| Formula | Symmetry | System | Functional | Remark | Result | experiment |
|---|---|---|---|---|---|---|
| ordered Cs₁.₅Rb₀.₅S | P4̄m2 | - | DFT (PBEsol) | - | cell volume per atom 41.6 Å³ per atom | - |
| ordered In₀.₂Al₀.₈P | I4̄ | - | PET-OMAD-S (machine-learned potential) | - | bulk modulus B 79 GPa | - |
| Ge3Se4 | Pbam | - | DFT (PBEsol) | without LO-TO splitting | ω_max(Γ) 234 cm^-1 | - |
| Au1 La3 S6 | P1̄ | - | hybrid DFT (HSE06) | - | distance from sulfur to the furthest atom in its first coordination sphere 2.893 angstrom | - |
| Cu1 Ge1 Sr1 | P6₃/mmc | (112̄0) in-plane biaxial strain of +1.6% | DFT (r2SCAN) | - | out-of-plane strain normal to (112̄0) -1.211 % | - |
| CdMgZnSSe2 | Cc | +0.75% uniaxial strain along [010] | DFT (r2SCAN) | - | strain energy 0.252 meV atom⁻¹; longitudinal stress in uniaxial tension (+) or compression (−) 0.433 GPa | - |
| Ga2 Sb1 Se1 | P4/mmm | - | MS-B86bl | - | ΔEf -0.14 eV/atom | - |
| V4TeSe | Imma | - | r2SCAN+rVV10 | - | cell volume per atom 17.3 Å³ per atom | - |
| Ag2HgBr2I2 | P1 | - | GFN1-xTB (tight binding) | - | cell volume per atom 35.3 Å³ per atom | - |
| Hf2 Mo1 N3 | Immm | - | DFT (r2SCAN) | - | lowest q = 0 optical phonon frequency ν_opt (minus sign if imaginary) -109.5 cm^-1 | - |
| Br2 Cl2 Li2 Zn1 | Cmmm | - | PBE0 | - | calculated lowest direct bandgap 5.319 eV | - |
| Bi2 K1 Mg4 Sb1 | P4/mmm | uniaxial [001] strain of +2.4% | PET-OMAD-S (machine-learned potential) | - | lowest q = 0 optical phonon frequency ν_opt (minus sign if imaginary) 42.09 cm^-1 | - |
| Ca1 Mg5 P4 | P3̄m1 | (0001) in-plane biaxial strain of +2.4% | vdW-DF3-opt2 | - | strain energy 10.10 meV atom⁻¹; mean in-plane stress (negative in compression) 3.187 GPa | - |
| Be1 Hg1 S2 | Cm | - | MACE-MPA-0 (machine-learned potential) | - | arithmetic mean of the Voigt and Reuss shear moduli 28.59 GPa; Young's modulus (Voigt–Reuss–Hill average) 74.47 GPa; ν (Hill average) 0.302; polycrystalline P-wave velocity 4.172 km/s; vt (polycrystal) 2.221 km/s; Debye temperature from elastic wave velocities 274.0 K | - |
| Bi2 Pb3 Te6 | R3̄m | - | r2SCAN+rVV10 | - | lowest q = 0 optical phonon frequency ν_opt (minus sign if imaginary) 20.27 cm^-1 | - |
| Rh1 Ta1 | P4/nmm | - | DFT (PBEsol) | without LO-TO splitting | ω_max(Γ) 200 cm^-1 | - |
| CrMoPt8 | P4/m | - | AM05 | - | ΔEf -0.21 eV/atom | - |
| O1 Sc3 | P6₃22 | - | DFT (r2SCAN) | - | near-Fermi-level density of states (DOS, window half-width ≈ 0.2 eV) 1.266 states/eV per atom | - |
| Cu1 In1 Se2 | R3̄m | - | PET-MAD-S 1.6 (machine-learned potential) | - | arithmetic mean of the Voigt and Reuss shear moduli 11.86 GPa; Young's modulus (Voigt–Reuss–Hill average) 33.04 GPa; stiffness matrix element C11 64.43 GPa; stiffness matrix element C12 28.17 GPa; stiffness matrix element C13 37.86 GPa; stiffness matrix element C33 180.1 GPa | Cu1 In1 Se2 (I-42d): shear modulus 21.81 GPa (polycrystal, 295 K, from pulse-echo speeds of sound); Cu1 In1 Se2 (chalcopyrite, I-42d): Young's modulus 68.8 GPa (ultrasound) |
| Al2 As2 Ga1 P1 | Cm | - | DFT (PBEsol) | - | static dielectric constant 12.2 | - |
| Au2 La1 Sb2 Sr1 | P3̄m1 | - | PET-MAD-S 1.6 (machine-learned potential) | - | stiffness matrix element C44 26.96 GPa; ν (Hill average) 0.297; polycrystalline P-wave velocity 3.206 km/s; vt (polycrystal) 1.723 km/s; Debye temperature from elastic wave velocities 189.5 K | - |
| Cl1 H1 K2 O1 | P2₁/m | - | hybrid DFT (HSE06) | doubtful: it includes the strain energy of another functional's geometry | ΔEf -1.64 eV/atom | - |
| AgCu | P4/nmm | on the lattice of RhCu | hybrid DFT (HSE06) | - | near-Fermi-level density of states (DOS, window half-width ≈ 0.2 eV) 0.201 states/eV per atom | - |
| Ca2 K1 P2 Rb1 | P4mm | - | WC | - | conduction-band effective mass 0.28 m_e | - |
| K1 La1 O6 Ti2 | Imm2 | - | MACE-MPA-0+D3(BJ) (machine-learned potential) | without LO-TO splitting | ω_max(Γ) 812 cm^-1 | - |
| Hg4 S1 Se7 Zn4 | P1 | - | DFT (r2SCAN) | - | average distance between Se and its 4 nearest neighbours 2.564 angstrom | - |
| N2 P1 Rb1 | Fd3̄m | - | DFT (r2SCAN) | - | calculated lowest direct bandgap 3.588 eV | - |
| Ag2 Cu1 In1 | P4/mmm | - | DFT-LDA | - | ΔEf 0.01 eV/atom | - |
| C1 In1 Zr2 | R3m | - | DFT (PBEsol) | - | cell volume per atom 17.9 Å³ per atom | - |
| ordered SiSe₁.₅S₀.₅ | C2 | - | DFT (PBEsol) | - | conduction-band effective mass 0.48 m_e | - |
| Ca1 Cu2 Ga3 | P6/mmm | - | hybrid DFT (HSE06) | - | near-Fermi-level density of states (DOS, window half-width ≈ 0.2 eV) 0.225 states/eV per atom | - |
| Co1 Ni1 Pt2 | C2/m | - | optPBE-vdW | - | cell volume per atom 13.6 Å³ per atom | - |